Calculated properties

DFT (PBEsol) run on HfTiSi4 in F222 finished: average volume per atom = 15 Å^3/atom
PBE+D3(BJ) run on Sn4S5Te3 in Pm finished: average volume per atom = 26 Å^3/atom
r2SCAN+D3(BJ)-ATM run on GeO4Sn in Pc finished: average volume per atom = 16 Å^3/atom
PBE+D3(BJ) run on VSn2S3Se3 in Cm finished: average volume per atom = 22 Å^3/atom
PET-MAD-S 1.6 (machine-learned potential) run on HfZrC2 in R-3m finished: average volume per atom = 13 Å^3/atom
DFT (PBE) run on MoSi4Ti2W in Pmm2 finished: average volume per atom = 15 Å^3/atom
DFT (PBEsol) run on IrNbTa2 in Fm-3m finished: average volume per atom = 16 Å^3/atom
DFT (PBE) run on distrontium cuprate in Immm finished: average volume per atom = 15 Å^3/atom [experiment: volume = 14.54 Å³/atom (diffraction)]
MACE-MPA-0 (machine-learned potential) run on CGeSi2Sn in Cm finished: average volume per atom = 18 Å^3/atom
PET-OMat-S (machine-learned potential) run on GeNi2Si in P21 finished: average volume per atom = 12 Å^3/atom
r2SCAN meta-GGA run on BaSrTi2O6 in R3m finished: average volume per atom = 12 Å^3/atom
DFT (PBEsol) run on In4SbAs3 in I-42m finished: average volume per atom = 23 Å^3/atom
MACE-MPA-0+D3(BJ) (machine-learned potential) run on CrMn2O6 in Cmce finished: average volume per atom = 12 Å^3/atom
PET-OMat-S (machine-learned potential) run on CrMnTe2 in P-3m1 finished: average volume per atom = 23 Å^3/atom
DFT (PBEsol) run on Cd2HfSb4SrZn2 in P2/m finished: average volume per atom = 25 Å^3/atom
DFT-LDA run on IrO8RuV2 in P2/m finished: average volume per atom = 10 Å^3/atom
DFT (PBE) run on Al12Mo in Im-3 finished: average volume per atom = 17 Å^3/atom
r2SCAN meta-GGA run on Fe3Mn3P2Sb in P-6 finished: average volume per atom = 13 Å^3/atom
DFT-LDA run on AsIn4O10P in P1 finished: average volume per atom = 12 Å^3/atom
DFT (PBEsol) run on CuGaS2 in P3m1 finished: average volume per atom = 18 Å^3/atom [experiment: CuGaS2 (I-42d): volume = 18.72 Å³/atom (diffraction)]
r2SCAN meta-GGA run on LaY2BiSe4 in P4/mmm finished: average volume per atom = 27 Å^3/atom
DFT (PBEsol) run on HSeY in P-6m2 finished: average volume per atom = 16 Å^3/atom
PET-OMat-S (machine-learned potential) run on rock-salt TaC in Fm-3m finished: average volume per atom = 11 Å^3/atom [experiment: volume = 11.04 Å³/atom (diffraction)]
DFT (PBEsol) run on MgZn2Si2GeP6 in Cm finished: average volume per atom = 20 Å^3/atom